* AlBNAs (space group R3m), -2% uniaxial strain along [0001]: PBEsol+D3(BJ) theoretical minimum vertical band gap 0.760 eV
* NbRuNiAl (space group P4mm): DFT-PBEsol atomic volume 13.7 Å³/atom
* Mo₂N (space group P4₂/mnm), same cell size and shape as Ti₂N: DFT-PBEsol density of states N(E) averaged over approximately EF ± 0.2 eV 0.710 states/eV per atom, Drude plasma energy ħω_p averaged over directions 4.372 eV, Drude plasma frequency for light polarized in the basal plane 3.874 eV, Drude plasma frequency for light polarized along c 5.227 eV, directionally averaged resistivity–mean free path product 9.447 10⁻¹⁶ Ω m², (ρλ)_ab 12.70 10⁻¹⁶ Ω m²
* L10 AlTi, at p = 20 GPa: vdW-DF-cx atomic volume 14.0 Å³/atom
* TaTiN (space group P3m1), same cell size and shape as TiWN: DFT-PBEsol ⟨dNN⟩ 2.075 Å, mean Ta-site bond distance (CN = 3) 2.129 Å
* GaAl2P2As (space group I-4m2): DFT (LDA) bulk modulus B0 85 GPa
* hexagonal Na₃Sb (space group P6₃/mmc), (0001) in-plane biaxial strain of +2%, no out-of-plane cell relaxation: PET-OMat-S (machine-learned potential) E(ε) − E(0) 3.680 meV per atom, half-trace of the in-plane stress tensor (compression negative) 0.930 GPa
* cubic SrF₂: DFT-PBE theoretical electronic band gap 6.78 eV
* NiB (space group Cmcm), (001) in-plane biaxial strain of +3%, no out-of-plane cell relaxation: DFT-r2SCAN lowest zone-center optical phonon frequency (negative if imaginary) 177.8 cm^-1
* 8H-SiC (space group P63mc), started as P63mc (form 2): Tersoff (force field) relative energy E_rel vs. the P63mc (form 1) polymorph 0.00 meV per atom
* Mo₃Ti (space group Cmmm): PET-MAD-S 1.6 (machine-learned potential) bulk modulus B0 168 GPa
* HfNbC2 (space group P4/mmm): DFT-PBE density of states N(E) averaged over approximately EF ± 0.2 eV 0.296 states/eV per atom, Fermi-surface average of vF 7.038 10⁵ m/s
* AlInO₃ (space group R3m), +2.4% (0001) biaxial strain: DFT-PBEsol lattice strain perpendicular to the (0001) planes -2.013 %
* antifluorite Rb₂S (space group Fm3̄m): DFT-PBEsol mass density 2.978 g/cm3, ⟨dNN⟩ 3.325 Å, a-axis length 7.679 Å, mean Rb-site bond distance (CN = 4) 3.325 Å; vs experiment: density = 2.91 g/cm³ (293 K), a = 7.65 Å
* NaLiBr2 (space group P4/mmm): DFT-PBEsol arithmetic mean of the Voigt and Reuss shear moduli 14.60 GPa, polycrystalline Young's modulus (Hill) 36.55 GPa, maximum zone-centre phonon frequency ω_max of the modelled cell 193.2 cm^-1, energy of mixing ΔE_mix (reference states: NaBr and LiBr, both in space group Fm3̄m) 32.49 meV per atom, Poisson's ratio from the Hill-averaged bulk and shear moduli 0.252, polycrystalline longitudinal elastic wave velocity vl 3.605 km s⁻¹
* cubic diamond (C): DFT-HSE06 theoretical minimum vertical band gap 7.019 eV; vs experiment: smallest direct gap = 7.12 eV (diamond, single crystal, 133 K, reflectance)
* TiSiC2 (space group P3m1), -2% uniaxial strain along [0001]: DFT-PBEsol theoretical minimum vertical band gap 1.063 eV
* antifluorite Na₂S (space group Fm3̄m), at p = 6 GPa: PBEsol on HSE06 bands + SOC electron mobility averaged over all directions at 300 K 133.7 cm²/Vs
* Cu2O (space group Pn-3m), +0.5% uniaxial strain along [001]: PET-OMat-S (machine-learned potential) atomic volume 13.1 Å³/atom; vs experiment: unstrained Cu2O (Pn-3m): volume = 12.97 Å³/atom (diffraction)
* SnTi₂ (space group P6₃/mmc): PET-OMAD-S (machine-learned potential) (remark: without LO-TO splitting) top zone-centre optical mode 289 cm^-1
* rock-salt TiN (space group Fm-3m), +3.6% uniaxial strain along [001], other dimensions held: DFT-PBEsol (ρλ)_ab 5.943 10⁻¹⁶ Ω m², ρλ along the c-axis 6.220 10⁻¹⁶ Ω m², E(ε) − E(0) 21.90 meV per atom, stress along the uniaxial loading direction (positive for tension) 18.94 GPa
* InScYN₃ (space group P3m1): PET-OMat-S+D3(BJ) (machine-learned potential) second-order elastic constant C44 86.00 GPa, Poisson's ratio from the Hill-averaged bulk and shear moduli 0.259, polycrystalline longitudinal elastic wave velocity vl 7.024 km s⁻¹, transverse sound velocity vt of the polycrystalline aggregate 4.008 km s⁻¹, Debye characteristic temperature from elastic data 567.8 K
* normal spinel Ga₂MgO₄: DFT-PBEsol theoretical electronic band gap 3.26 eV
* half-Heusler SnNiZr: DFT-PBEsol (remark: doubtful) a-axis length 6.070 Å; vs experiment: a = 6.11 Å (half-Heusler, MgAgAs type)